DFT-r2SCAN run on AgMnOTe (P4/nmm) finished: volume = 19.9 Å³/atom
r2SCAN+rVV10 run on Ca3AlP3 (P-1) finished: volume = 25.0 Å³/atom
DFT-r2SCAN run on MgHfGa (P63/mmc) finished: volume = 18.5 Å³/atom
r2SCAN+rVV10 run on Rb2Pu2ZrS6 (C2/m) finished: volume = 29.0 Å³/atom
DFT-r2SCAN run on MgPdAg (P6_3/mmc) finished: volume = 16.4 Å³/atom
r2SCAN+rVV10 run on Tl2PuSe3 (C2/m) finished: volume = 29.8 Å³/atom
DFT-r2SCAN run on K3Rh3NpS8 (R-3m) finished: volume = 21.9 Å³/atom
DFT-r2SCAN run on La6N3S4Cl (Pnma) finished: volume = 23.8 Å³/atom
DFT-r2SCAN run on Ta2VSe4 (C2/m) finished: volume = 19.7 Å³/atom
DFT-r2SCAN run on Nb3Fe8Ir (P3m1) finished: volume = 13.3 Å³/atom
DFT-r2SCAN run on Pd8Bi2P (Immm) finished: volume = 16.9 Å³/atom
DFT-r2SCAN run on Sc3P2S (P-3m1) finished: volume = 18.5 Å³/atom
DFT-r2SCAN run on NiZn2Al (Pmmn) finished: volume = 12.8 Å³/atom
DFT-r2SCAN run on NbPt5Al (P4/mmm) finished: volume = 15.8 Å³/atom
DFT-r2SCAN run on AgAu2Zn8 (Immm) finished: volume = 15.6 Å³/atom
DFT-r2SCAN run on Ca2PaH8 (Immm) finished: volume = 10.2 Å³/atom
DFT-r2SCAN run on YScPtCu (Amm2) finished: volume = 20.0 Å³/atom
DFT-r2SCAN run on Sr3In2Ga2 (C2/m) finished: volume = 31.1 Å³/atom
r2SCAN+U run on Ca2MnTa2O8 (C2/c) finished: volume = 12.6 Å³/atom
DFT-r2SCAN run on Sc12Ni6Bi (Im-3) finished: volume = 19.5 Å³/atom
r2SCAN+rVV10 run on NaZrBr4 (P2/m) finished: volume = 29.0 Å³/atom
DFT-r2SCAN run on CeCoOs (Imma) finished: volume = 16.9 Å³/atom
DFT-r2SCAN run on Pd2AuBi2 (Immm) finished: volume = 21.1 Å³/atom
r2SCAN+rVV10 run on Sr3Ca3As4P2 (P-62m) finished: volume = 27.5 Å³/atom
DFT-r2SCAN run on Au6Zn2In (C2/m) finished: volume = 19.1 Å³/atom
r2SCAN+U+rVV10 run on nickel hydrazinium sulfate (Ni(N2H5)2(SO4)2) (P-1) finished: volume = 8.3 Å³/atom [observed: volume 8.51 Å³/atom (293 K, diffraction)]
DFT-r2SCAN run on La3Pt4Sn4 (Immm) finished: volume = 24.7 Å³/atom
DFT-r2SCAN run on Ca2LaNbO6 (Pc) finished: volume = 13.6 Å³/atom
DFT-r2SCAN run on NiGeTe (Pmn2_1) finished: volume = 19.1 Å³/atom
DFT-r2SCAN run on La2ScRh4Si3 (P-4m2) finished: volume = 18.3 Å³/atom
DFT-r2SCAN run on Pd4Zn2GaGe (P4/mmm) finished: volume = 14.3 Å³/atom
DFT-r2SCAN run on PdZn2 (Cmcm) finished: volume = 13.9 Å³/atom